crystal; symmetry; case; method; remark; result; expt.
ZnHgF4(100); Cmmm, #65; d_slab = 3.5 Å; PBEsol+D3(BJ); -; γ_surf 0.75 J m⁻²; -
spinel cadmium aluminum selenide; -; -; PET-MAD-S 1.6 (machine-learned potential); -; mean atomic volume 22.9 Å^3/atom; CdAl2Se4 (I-4): volume = 25.20 Å³/atom (diffraction)
Ga2In3P3As2; R3m, #160; -; r²SCAN+D3(BJ); doubtful: it includes the strain energy of another functional's geometry; heat of formation -0.37 eV/atom; -
WTiC; P3m1, #156; -; r²SCAN; -; "lattice parameter a 3.001 Å; lattice parameter c 4.818 Å"; -
Hf3WO8; P1; -; GGA-PBE; -; mean W–neighbor distance (7 nearest neighbors) 2.105 Å; -
BaPbZr2O6; Amm2; neutral O vacancy (3-fold site), 30-atom cell, from the pure elements; DFT-LDA; doubtful: it includes the strain energy of another functional's geometry; E_form 5.52 eV; -
VCsBr3; P6_3/mmc, #194; -; r²SCAN; not the ground state; "lattice parameter a 7.628 Å; lattice parameter c 6.484 Å"; a = 7.56, c = 6.32 Å (CsNiCl3 type)
rutile ruthenium dioxide; -; -; r²SCAN; -; calculated VBM–CBM gap 0.00 eV; band gap = 0 eV (a metal, no gap)